[PET-OMat-S (machine-learned potential)] AlSr6Sb2 in P-62m, hexagonal, (10-10) facet, 22.4 Å film: specific surface energy = 0.32 J/m^2
[GFN1-xTB (tight binding)] Al2Ga4As3P3 in C2, monoclinic: volume = 22.5 Å^3/atom
[PET-MAD-S 1.6 (machine-learned potential)] Sr3Zn3Ga in P-1: lowest zone-center optical phonon frequency (negative if imaginary) = 38.30 cm-1
[MS-PBEl] PtFr2Te2 in Immm, orthorhombic, point defect Fr(i)^0, 35-atom cell, from the pure elements (remark: doubtful: it includes the strain energy of another functional's geometry): E_form = 2.21 eV
[r²SCAN+rVV10] RhBiBr6 in C2, monoclinic, 2D form, 2 layers: CBM effective mass = 5.17 m_e
[r2SCAN] NiTaP in Pnma, orthorhombic, (010) facet, 3.6 Å film: calculated band gap = 0.00 eV
[r2SCAN] TaB2 in I41/amd, tetragonal: formation energy per atom = -0.67 eV per atom; vs measured: TaB2 (hexagonal, P6/mmm): formation enthalpy -209.2 kJ/mol, or -0.7227 eV/atom (298 K)
[DSH] thortveitite-type In2Ge2O7, point defect Sr(In), 1 in 6: calculated largest energy gap near the Fermi level = 3.211 eV, calculated energy of the lowest unoccupied state relative to the highest occupied state = 1.230 eV, total spin moment per cell = 1 Bohr magnetons, maximum spin magnetic moment on a single atom = 0.340 Bohr magnetons; vs measured: undoped In2Ge2O7 (C2/m): band gap 4.43 eV
[r2SCAN] SrCa5Zn6 in C2/m: cell length a = 5.258 Å, lattice parameter b = 15.77 Å, cell parameter along the c axis = 7.275 Å
[evGW@r²SCAN] Na2K3I5 in Immm, orthorhombic, point defect S(I) (next to 4 K and 2 Na), 1 in 15 (remark: doubtful): calculated largest energy gap near the Fermi level = 4.228 eV
[HISS] Sn3Co2 in P63/mmc, hexagonal, (0001) facet, 12.6 Å film: E_vac − E_F = 4.38 eV
[CAM-B3LYP] HfSiC2 in Pmc21, orthorhombic, point defect V(Si)^0, 32-atom cell: calculated largest energy gap near the Fermi level = 3.712 eV, calculated energy of the lowest unoccupied state relative to the highest occupied state = 3.712 eV
[r2SCAN] Zn3HgTe4 in R3m, rhombohedral, point defect Sb(Te) (site 4 of 4), 1 in 16: ΔE_sub = 1.47 eV
[r2SCAN] Pb8Se3S3Te2 in F222, orthorhombic (remark: doubtful): hole effective mass (harmonic mean over directions) = 0.128 m_e
[DD-RSH-CAM] rhombohedral NbLiO3 in R3c, rhombohedral, point defect Te(Nb), 7.14% Te: calculated largest energy gap near the Fermi level = 3.027 eV, calculated energy of the lowest unoccupied state relative to the highest occupied state = 1.784 eV, total spin moment per cell = 1 Bohr magnetons, maximum spin magnetic moment on a single atom = 0.247 Bohr magnetons; vs measured: undoped NbLiO3 (R3c): band gap 3.76 eV (powder, diffuse reflectance)
[HSE06] In2KClBr2 in I4/mmm, tetragonal, (110) facet, 9.6 Å film: calculated band gap = 2.62 eV
[HSE12] GaInSe2 in C2/m, monoclinic, 2D form, 2 layers: calculated min. direct gap = 2.414 eV
[r²SCAN+D3(BJ)-ATM] Ru, (10-11) facet, 6.1 Å film: E_vac − E_F = 4.91 eV; vs measured: Ru (hexagonal close packed, P63/mmc): work function 4.71 eV
[HSE06] normal spinel Al2MgO4, point defect Hg(Al), 1 in 16 (remark: doubtful: the k-mesh, or the interpolation on it, may be too coarse): calculated largest energy gap near the Fermi level = 4.049 eV, calculated energy of the lowest unoccupied state relative to the highest occupied state = 0.437 eV
[optB88-vdW] LaPt2Ag3 in P6/mmm, Y substituting for La, 1 in 6: mean density of states in a window of roughly ±0.4 eV centred on E_F = 0.345 states/eV per atom
[HSE12+SOC] CdCa2Sb2 in Cmc21, orthorhombic, (100) facet, 9.2 Å film: EA = 3.12 eV
[r2SCAN] Rb5H3Cl2 in C2/m: cell length a = 15.49 Å, lattice parameter b = 4.381 Å, cell parameter along the c axis = 11.14 Å
[MACE-MPA-0 (machine-learned potential)] ZnAgAu6Ba2 in C2/m, monoclinic (remark: doubtful): incompressibility = 50 GPa
[N12] TiBrClI in P21/m (remark: doubtful: it includes the strain energy of another functional's geometry): TiBr2I–TiCl2I mixing energy (Cmcm endmembers as reference) = -0.357 meV per atom
[SG4] ZnHgSe2 in Cm, monoclinic, (010) facet, 4.1 Å film: ionisation energy = 5.45 eV
[LDA] InCuFe2Se4 in I-42m: maximum spin magnetic moment on a single atom = 2.931 Bohr magnetons
[BEEF-vdW] SnPd2Ca in Pna21, orthorhombic, (100) facet, 11.2 Å film: mean density of states in a window of roughly ±0.2 eV centred on E_F = 0.569 states/eV per atom
[HLE17] CuSiO3 in Pmma (remark: not the ground state): maximum spin magnetic moment on a single atom = 0.622 Bohr magnetons
[r2SCAN] CuPt5Co4 in P4/mmm, tetragonal: mean density of states in a window of roughly ±0.2 eV centred on E_F = 0.699 states/eV per atom, spin polarization ratio near the Fermi energy = -56.62 %, maximum spin magnetic moment on a single atom = 2.186 Bohr magnetons
[r²SCAN+D3(BJ)] SiSe2 in P21/c, monoclinic, point defect Ir(Si) (site 2 of 2), 1 in 8: maximum spin magnetic moment on a single atom = 0.496 Bohr magnetons
[HSE12s+SOC] Mo4Zr, (100) thin film, about 7 Å thick ({210} on the underlying cubic axes), with Cr for the outermost Mo: E_vac − E_F = 4.29 eV
[MS0] InAu6Mg in P-6m2, hexagonal, point defect N(i)^0, 24-atom cell, from the pure elements (remark: doubtful: it includes the strain energy of another functional's geometry): E_form = 2.55 eV